[DFT (LDA)] ilmenite-type zinc tin trioxide, +1% axial strain in the [0001] direction: calculated direct gap Eg,dir = 1.431 eV [measured: unstrained ZnSnO3 (R-3): band gap 3.7 eV (powder, optical absorption)]
[GW (G0W0 from PBEsol)] Mg2PbZnTe4 in Pm: calculated direct gap Eg,dir = 2.038 eV, median optical transition energy = 4.763 eV
[DFT-r2SCAN] CaN6 in Fddd: calculated direct gap Eg,dir = 3.888 eV
[DFT-HSE06] Al2Ag2S3Te in C2, +0.8% axial strain in the [001] direction: calculated direct gap Eg,dir = 2.659 eV, strain energy Es = 0.175 meV/atom, axial stress under uniaxial loading (tensile positive) = 0.308 GPa
[mTASK] SrCaPb in Pnma, +1.2% shear strain between [010] and [001]: calculated direct gap Eg,dir = 1.258 eV
[AM05] SnMg2SiN4 in I-4: calculated direct gap Eg,dir = 2.442 eV
[TPSS] SrCu2S2 in P-3m1: calculated direct gap Eg,dir = 0.953 eV
[r2SCAN+rVV10] C3H5ClN2Se in P21/c: calculated direct gap Eg,dir = 4.093 eV
[DFT-HSE06] CuBC4N4 (copper(I) tetracyanoborate) in P-43m, (110) biaxial strain, ε = +1%: calculated direct gap Eg,dir = 4.910 eV, strain energy Es = 0.468 meV/atom, mean in-plane normal stress in the tension-positive convention = 0.520 GPa
[DFT-r2SCAN] Pt4AsN7 in R3: calculated direct gap Eg,dir = 0.476 eV
[GLLB-SC] SrCF in C2/m, (001)-plane biaxial strain: -4.5%, cell clamped out of plane: calculated direct gap Eg,dir = 6.382 eV
[DD-r2SCANH] C14H8Se2 in P21/c, at 3 GPa: calculated direct gap Eg,dir = 3.850 eV